Computed values

Q: What does r2SCAN give for CaMg3Pd2 in No. 191?
A: The bare plasma frequency ω_pl is 5.54 eV, the Fermi-surface rms average of v_F is 8.32 ×10⁵ m/s, the ρ_0λ product is 14.2 ×10⁻¹⁶ Ω m², the minimum plasma frequency is 4.71 eV, the ħω_p (max) is 6.90 eV and the ρλ along the most favorable axis is 10.4 ×10⁻¹⁶ Ω m².

Task: estimate the r2SCAN result for Hf3NbC2As2 in No. 156.
Answer: G 119 GPa, modulus of elasticity in tension 296 GPa, Poisson's ratio 0.24, density 10.8 g/cm³, bulk modulus of elasticity 188 GPa and universal anisotropy index (5G_V/G_R + K_V/K_R − 6) 0.38

Q: What does r2SCAN give for Zr2MoNi in No. 123?
A: The Re(ε) at 633 nm is -2.3 and the imaginary part of the relative permittivity at 633 nm is 25.

Task: estimate the GW (G₀W₀@HSE06) result for Ag2CdGeTeSe3 in No. 8.
Answer: quasiparticle weight at the valence band maximum 0.75 and renormalisation factor Z at the conduction-band minimum 0.77

Task: estimate the r2SCAN+rVV10 shifted to the HSE06 gap result for K2AgBi in No. 63.
Answer: index of refraction for a-polarized light (589 nm) 3.41, refractive index n_b at 589 nm 5.28 and n (E ∥ c, λ = 589 nm) 4.62

Q: What does r2SCAN give for Y2Au3Zn4Al in No. 115?
A: The formation enthalpy is -0.57 eV atom⁻¹.

Q: What does r2SCAN give for ScRh4CuIn2 in No. 123?
A: The imaginary part of the interband dielectric function at 0.5 eV is 44, the imaginary part of the interband dielectric function at 0.75 eV is 30, the imaginary part of the interband dielectric function at 1 eV is 27, the imaginary part of the interband dielectric function at 1.25 eV is 25, the imaginary part of the interband dielectric function at 1.5 eV is 25 and the imaginary part of the interband dielectric function at 2 eV is 25.

Task: estimate the r2SCAN result for U2Co2Al in No. 127.
Answer: hyperbolic bandwidth 0.00 eV and ⟨ε_2^inter⟩ (800–2500 nm) 57

Q: What does r2SCAN+rVV10 give for Rb3PaPu3S8 in No. 166?
A: The magnitude of the spin contribution to the protactinium magnetic moment in the presence of SOC is 0.75 μB, the magnitude of the spin contribution to the plutonium magnetic moment in the presence of SOC is 4.58 μB and the net μ_spin (SOC) is 15.49 μB per formula unit.

As measured, BaZrS3 (Pnma) has a Young's modulus of 84.2 GPa (single crystal, nanoindentation).
Task: estimate the r2SCAN+rVV10 result for BaZrS3 in No. 221.
Answer: G 44.1 GPa, modulus of elasticity in tension 112 GPa, Poisson's ratio 0.27, density 4.28 g/cm³, bulk modulus of elasticity 80.3 GPa and universal anisotropy index (5G_V/G_R + K_V/K_R − 6) 0.42

Q: What does r2SCAN give for MnRh6Sn in No. 123?
A: The shortest Mn–Rh bond length is 2.67 Å, the distance between nearest rhodium atoms is 2.67 Å and the shortest Rh–Sn bond length is 2.74 Å.

Task: estimate the r2SCAN result for Ra2ReF8 in No. 12.
Answer: hole eff. mass (5° from c) 27 m_e

Task: estimate the r2SCAN result for Ba2CuZn6Al in No. 166.
Answer: 5d-projected local density of states at the Fermi level per eV per barium atom 0.87, 3d-projected local density of states at the Fermi level per eV per copper atom 0.087, 3d-projected local density of states at the Fermi level per eV per zinc atom 0.009 and 3p-projected local density of states at the Fermi level per eV per aluminum atom 0.55

Task: estimate the r2SCAN result for Ca2Ag2Al in No. 71.
Answer: shortest Ag–Al bond length 2.69 Å and shortest Ca–Ag bond length 3.15 Å

Q: What does r2SCAN+rVV10 shifted to the HSE06 gap give for CoInTiTe3 in P21/m?
A: The theoretical absorption edge offset above E_g is 0.14 eV, the threshold energy for direct absorption of 10 per micrometer is 0.57 eV, the linear absorption coefficient (direct transitions, 589 nm) is 45 per μm and the ideal solar cell efficiency for a 0.5 μm thick absorber with direct absorption only is 4.2 %.

Q: What does r2SCAN+rVV10 shifted to the HSE06 gap give for Tl2Ag2NpSe4 in No. 12?
A: The n (λ = 589 nm, E at 31° to b) is 3.52, the refractive index n for 589 nm light polarised at 30° to the c axis is 3.54 and the RI at 589 nm (almost normal to the bc plane) is 3.76.

Q: What does r2SCAN+rVV10 shifted to the HSE06 gap give for Rb2Ac2PaS6 in No. 12?
A: The refractive index n for 589 nm light polarised normal to (001) is 1.99, the refractive index n_b at 589 nm is 2.22 and the index of refraction for a-polarized light (589 nm) is 2.23.

Task: estimate the r2SCAN+rVV10 result for Rb3TmY2Se6 in No. 12.
Answer: effective hole mass parallel to a 0.53 m_e, b-axis hole mass m_h,b 0.53 m_e and effective mass of holes along c* 3.6 m_e

Task: estimate the r2SCAN result for K2Ca2NpO6 in No. 12.
Answer: electron density-of-states effective mass 10 m_e, effective density of states in the conduction band at 300 K 7.9e+20 per cm³, energy separation to the next conduction band of the same spin 0.00 eV, spin splitting between the conduction band edges 0.09 eV, DOS effective mass m*_DOS (holes) 31 m_e and valence band effective density of states N_v at 300 K 4.4e+21 per cm³

Q: What does r2SCAN+rVV10 give for K2CeHo2S6 in No. 12?
A: The formation enthalpy is -2.13 eV atom⁻¹.

Task: estimate the r2SCAN result for BaSrHg2Pb2 in No. 156.
Answer: volume per atom 32.3 Å³ per atom

Q: What does r2SCAN give for AgSbSe2 in No. 141?
A: The quadrupole asymmetry parameter for silver is 0.00, the principal component of the electric field gradient at the selenium site is 18.5 ×10²¹ V/m² and the quadrupole asymmetry parameter for selenium is 0.62.

Q: What does r2SCAN give for Sr2Cu3AgSb4 in No. 115?
A: The 4d-projected local density of states at the Fermi level per eV per strontium atom is 0.19, the 3d-projected local density of states at the Fermi level per eV per copper atom is 0.15, the 4d-projected local density of states at the Fermi level per eV per silver atom is 0.096, the 5s-projected local density of states at the Fermi level per eV per antimony atom is 0.033 and the 5p-projected local density of states at the Fermi level per eV per antimony atom is 0.49.

Task: estimate the HSE06 result for RbNaRhCl6 in No. 149.
Answer: theoretical bandgap energy 1.35 eV

Task: estimate the r2SCAN result for Co3Rh3Pt2 in Pmmm.
Answer: total magnetic moment per atom 1.15 μ_B/atom

Task: estimate the HSE06 result for AgGaCl4 in No. 112.
Answer: theoretical lowest direct bandgap 4.64 eV and theoretical band gap including spin-orbit coupling 4.55 eV

Task: estimate the r2SCAN result for Ca5Pd2Ge in No. 140.
Answer: bare plasma frequency ω_pl 2.36 eV, Fermi-surface rms average of v_F 3.31 ×10⁵ m/s, ρ_0λ product 31.6 ×10⁻¹⁶ Ω m², minimum plasma frequency 2.34 eV, ħω_p (max) 2.39 eV and ρλ along the most favorable axis 29.0 ×10⁻¹⁶ Ω m²

Q: What does r2SCAN+U give for CaZnMnF6 in P-31c?
A: The shortest Zn–F bond length is 2.04 Å, the shortest Mn–F bond length is 2.15 Å and the shortest Ca–F bond length is 2.25 Å.

Task: estimate the r2SCAN result for Ca2Au3Al5 in No. 36.
Answer: elastic constant C11 167 GPa, elastic constant C12 58.6 GPa, elastic constant C13 61.1 GPa, elastic constant C22 152 GPa, elastic constant C23 53.4 GPa and elastic constant C33 123 GPa

Q: What does r2SCAN give for La2Pd4ZnGe3 in P-4m2?
A: The Re(ε) at 633 nm is -2.8 and the imaginary part of the relative permittivity at 633 nm is 13.

Q: What does r2SCAN + SOC give for CuHg2GaS4 in No. 82?
A: The SOC-induced split-off energy of the valence band is 0.066 eV, the spin-orbit-induced spin splitting in the valence band is 0.00 meV, the valence-band spin-splitting strength α_v is 0.10 eV Å, the spin-orbit-induced spin splitting in the conduction band is 0.00 meV and the spin-splitting parameter α of the conduction band is 0.05 eV Å.

Q: What does r2SCAN+rVV10 give for Ni3Te2 in No. 12?
A: The mean net atomic charge of Ni from Bader analysis is 0.00 e and the mean net atomic charge of Te from Bader analysis is -0.01 e.